Simulation summary

| Crystal | Space group | Functional | Result | measured |
|---|---|---|---|---|
| iron trifluoride | No. 204 | PBE+U | volume 14.4 Å³/atom | FeF3 (R-3c): volume 12.98 Å³/atom (diffraction) |
| stannite CZGS | No. 121 | HSE06 hybrid DFT | theoretical band gap 1.71 eV | band gap 2.25 eV (stannite, 300 K, direct) |
| Cs2AgBiBr6 | Fm-3m | a fit to the RPA's screening (on r2SCAN's bands) | inverse range of the screening 1.12 Å⁻¹ | - |
| CaS2O3·6H2O | No. 2 | r2SCAN+rVV10 | net magnetic moment 0.00 μB/atom | - |
| orthorhombic thallium(I) iodide | - | r2SCAN+rVV10 | volume 38.2 Å³/atom | volume 38.86 Å³/atom (diffraction) |
| Ba2EuNbO6 | No. 12 | r2SCAN meta-GGA | formation energy -3.19 eV/atom | - |
| MnO | R3m | r2SCAN+U | volume 12.9 Å³/atom | MnO (Fm-3m): volume 10.96 Å³/atom (diffraction) |
| Ra2LaBiO6 | No. 146 | r2SCAN meta-GGA | net magnetic moment 0.00 μB/atom | - |
| GaMo4S8 | R3m | DFT (PBE) | largest atomic moment 0.18 μB; magnetisation 0.05 T; lead of parallel spins over the best other order 1 meV per magnetic atom | - |
| BaB2O3F2 | P321 | HSE06 hybrid DFT | theoretical band gap 8.71 eV | - |
| IrF5 | C2/c | r2SCAN meta-GGA | net magnetic moment 0.00 μB/atom | - |
| AgAs2O6 | No. 151 | r2SCAN meta-GGA | largest atomic moment 0.47 μB; magnetisation 0.00 T; lead of parallel spins over the best other order -23 meV per magnetic atom | - |